PtAg$_{2}$Au$_{2}$ intermetallic (P2/m, No. 10), 1 + 1 superlattice
functional: DFT-PBEsol
mean atomic volume: 16 A^3/atom

GeSiAs$_{2}$O (Cc, No. 9)
functional: DFT-PBEsol
mean atomic volume: 20 A^3/atom

LiAg intermetallic (R$\bar{3}$m, No. 166), 2 + 2 superlattice
functional: PET-OMat-S (machine-learned potential)
mean atomic volume: 17 A^3/atom
expt.: LiAg (Pm-3m): volume = 15.90 Å³/atom (diffraction)

Sc$_{2}$TaNbAuAg (Cm, No. 8), 1 + 1 superlattice
functional: SevenNet-0 (machine-learned potential)
mean atomic volume: 20 A^3/atom